Simulation summary

antifluorite Mg2Si was studied in HSE06, where its calculated band gap equals 0.57 eV. As measured, it has a band gap of 0.78 eV (anti-fluorite).

InGa3Al3P7 in Cm was studied in PBE, where its calculated band gap equals 1.51 eV.

HfNbO4 in P-4m2 (at 6 GPa) was studied in LDA, where its calculated band gap equals 0.00 eV.

GdAuSn in F-43m (on the lattice of ScAuSn) was studied in HSE06 (remark: doubtful: the gap is so narrow that the bands may be crossed or inverted), where its calculated band gap equals 0.09 eV.

Within HSE03, wurtzite GaP is found to have a calculated band gap of 1.91 eV. In experiments on GaP (P63mc), the band gap is 2.19 eV (nanostructure, film, 10 K, photoluminescence excitation).

Within PBE+D4, Hg3Sb2 in Pn-3m is found to have a calculated band gap of 0.00 eV.

Mo3Fe3Sn2 in R-3m was studied in PBE, where its calculated band gap equals 0.00 eV.

Within PBE0@PBE, theta-Al2O3 in C2/m is found to have a calculated band gap of 7.00 eV. As measured, it has a band gap of 7.4 eV (θ).